Simulation summary

[r2SCANh] orthorhombic thallium(I) iodide: computed electronic band gap = 2.98 eV; vs experiment: band gap = 2.8 eV
[r2SCAN+U] manganese dioxide (MnO2) (space group #205): computed electronic band gap = 1.14 eV; vs experiment: MnO2 (β, P42/mnm): band gap = 0.26 eV
[HSE] InRhO3 perovskite: computed electronic band gap = 2.22 eV
[r²SCAN] Ti2Cd4O (space group #164): computed electronic band gap = 0.00 eV
[r2SCAN+U] MnV2O7 (space group P-1): computed electronic band gap = 2.25 eV
[HSEsol] AcAs (space group #225): computed electronic band gap = 0.32 eV
[HSE] BaSr2CdSi2O8 (space group #147): computed electronic band gap = 5.61 eV
[HSE] BiBr (space group C2/m): computed electronic band gap = 1.16 eV
[HSE] LiBeBO3 (space group #4): computed electronic band gap = 9.79 eV
[HSE] PbBi4Te7 (space group #164): computed electronic band gap = 0.74 eV; vs experiment: band gap = 0.2 eV
[GGA-PBE] sodium selenite (Na2SeO3) (space group #173): computed electronic band gap = 4.32 eV
[GGA-PBE] TmRhSn (space group #189) (remark: 4f levels left out): computed electronic band gap = 0.00 eV
[an optimally tuned hybrid] KB2H7 (space group P212121): computed electronic band gap = 10.71 eV
[r2SCANh] BaCaTh2O6 (space group Pmc21): computed electronic band gap = 5.49 eV
[vdW-DF3-opt2] KSnAs (space group #186): computed electronic band gap = 0.35 eV; vs experiment: optical gap = 0.65 eV (from a Tauc plot for an indirect gap, at an unstated temperature, by diffuse reflectance)
[r2SCANh] LiSrSb (space group #62): computed electronic band gap = 1.44 eV
[DD-RSH-CAM with spin-orbit coupling] pyrochlore lutetium stannate: computed electronic band gap = 5.70 eV
[HSE] Th2N2Te (space group #139): computed electronic band gap = 2.34 eV
[r²SCAN] KMo3Te3 (space group P63/m): computed electronic band gap = 0.00 eV
[GW (G0W0@r2SCAN)] Na4CdS3 (space group #44): computed electronic band gap = 3.85 eV
[r²SCAN] HoAg2Si2 (space group I4/mmm) (remark: 4f levels left out): computed electronic band gap = 0.00 eV
[HSE] Rb2SF6 (space group C2/m): computed electronic band gap = 6.30 eV
[HSE] RbMn2AlO6 (space group #8): computed electronic band gap = 4.17 eV
[r2SCANh] NaYPb (space group #216): computed electronic band gap = 1.30 eV